Calculated properties

ordered Hg$_{0.25}$Zn$_{0.5}$Cd$_{0.25}$Te (Pm, #6) was studied in hybrid DFT (HSE06) (remark: without LO-TO splitting), where its ω$_{max}$(Γ) equals 175 cm⁻¹.
Within DFT (PBEsol), ZnCdSSe (Cm) (at 0.5 GPa) (remark: without LO-TO splitting) is found to have an ω$_{max}$(Γ) of 303 cm⁻¹.
Within hybrid DFT (HSE06), SnRuHf (F$\bar{4}$3m, #216) (remark: without LO-TO splitting) is found to have an ω$_{max}$(Γ) of 153 cm⁻¹.
Within MACE-MPA-0 (machine-learned potential), Be$_{2}$SrP$_{2}$ (I4/mmm, #139) (remark: without LO-TO splitting) is found to have an ω$_{max}$(Γ) of 542 cm⁻¹.
Within SevenNet-l3i5 (machine-learned potential), BiTlF$_{4}$ (R$\bar{3}$m, #166) (remark: without LO-TO splitting) is found to have an ω$_{max}$(Γ) of 391 cm⁻¹.
Within DFT (PBEsol), Sc2ZnO4 (R3m) (at 12 GPa) (remark: without LO-TO splitting) is found to have an ω$_{max}$(Γ) of 721 cm⁻¹.
Within DFT (PBEsol), BiOsBa$_{2}$O$_{6}$ (R$\bar{3}$, #148) (at 3 gigapascals) (remark: not the ground state; without LO-TO splitting) is found to have an ω$_{max}$(Γ) of 735 cm⁻¹.
ordered Sc$_{0.5}$In$_{0.25}$Al$_{0.25}$N (C2/m, #12) (-0.8% axial strain in the [100] direction) was studied in DFT (PBEsol) (remark: without LO-TO splitting), where its ω$_{max}$(Γ) equals 652 cm⁻¹.
RbO2Cl (Cmcm) (+3.6% shear strain between [001] and [100]) was studied in DFT (r2SCAN) (remark: without LO-TO splitting), where its ω$_{max}$(Γ) equals 829 cm⁻¹.
ordered GaTe$_{0.5}$S$_{0.5}$ (P6$_{3}$mc, #186) was studied in DFT (LDA) (remark: without LO-TO splitting), where its ω$_{max}$(Γ) equals 319 cm⁻¹.
ordered Cd$_{0.25}$Zn$_{0.75}$S (P$\bar{4}$m2, #115) was studied in DFT (r2SCAN) (remark: without LO-TO splitting), where its ω$_{max}$(Γ) equals 328 cm⁻¹.
ordered AlP$_{0.8}$Sb$_{0.2}$ (I$\bar{4}$m2, #119) was studied in DFT (r2SCAN) (remark: without LO-TO splitting), where its ω$_{max}$(Γ) equals 461 cm⁻¹.
Within hybrid DFT (HSE06), AuMoZr$_{2}$ (Fm$\bar{3}$m, #225) ((001)-plane biaxial strain: +2%) (remark: without LO-TO splitting) is found to have an ω$_{max}$(Γ) of 203 cm⁻¹.
CdB2ZrS3O3 (P1) was studied in HISS (remark: without LO-TO splitting), where its ω$_{max}$(Γ) equals 1331 cm⁻¹.
Within PET-OMAD-S+D3(BJ) (machine-learned potential), Al$_{7}$P$_{2}$As$_{3}$Sb$_{2}$ (R3m, #160) (remark: without LO-TO splitting) is found to have an ω$_{max}$(Γ) of 448 cm⁻¹.
Ag2Ca4CoCuN2 (I4/mmm) (using the Sr4CoCuAg2N2 cell parameters) was studied in SevenNet-l3i5 (machine-learned potential) (remark: without LO-TO splitting), where its ω$_{max}$(Γ) equals 653 cm⁻¹.
IrPbNaH$_{6}$ (P3m1, #156) was studied in DFT (PBEsol) (remark: without LO-TO splitting), where its ω$_{max}$(Γ) equals 2019 cm⁻¹.
MnCdZnO3 (P-3m1) was studied in SevenNet-l3i5 (machine-learned potential) (remark: not the ground state; without LO-TO splitting), where its ω$_{max}$(Γ) equals 448 cm⁻¹.
Within DFT (PBEsol), ordered SrHgP$_{0.5}$As$_{0.5}$ (P$\bar{6}$m2, #187) (remark: without LO-TO splitting) is found to have an ω$_{max}$(Γ) of 152 cm⁻¹.
CoSi (Pnma, #62) was studied in MACE-MPA-0 (machine-learned potential) (remark: without LO-TO splitting), where its ω$_{max}$(Γ) equals 377 cm⁻¹. Experimentally, CoSi (B20 cubic, P213) has a highest zone-centre phonon of 423.4 cm⁻¹ (single crystal, 40 K, inelastic neutron scattering).
CdAlSiN3 (P21) (-3% biaxial strain in the (100) plane) was studied in DFT (r2SCAN) (remark: without LO-TO splitting), where its ω$_{max}$(Γ) equals 946 cm⁻¹.
Ag$_{5}$Sr (F$\bar{4}$3m, #216) (at 1.5 gigapascals) was studied in hybrid DFT (HSE06) (remark: without LO-TO splitting), where its ω$_{max}$(Γ) equals 212 cm⁻¹.
Within DFT (r2SCAN), Y2O3 (Pbcn) (remark: without LO-TO splitting) is found to have an ω$_{max}$(Γ) of 574 cm⁻¹. Measurements on Y2O3 (Ia-3) find a highest zone-centre phonon of 592 cm⁻¹ (powder, Raman).
FeNaCs$_{2}$Cl$_{6}$ double perovskite ([001]–[110] shear strain: +0.75%) was studied in MACE-MPA-0 (machine-learned potential) (remark: without LO-TO splitting), where its ω$_{max}$(Γ) equals 254 cm⁻¹. When unstrained FeNaCs2Cl6 (Fm-3m) is measured, the highest zone-centre phonon is 299.7 cm⁻¹ (single crystal, 110 K, polarised Raman scattering).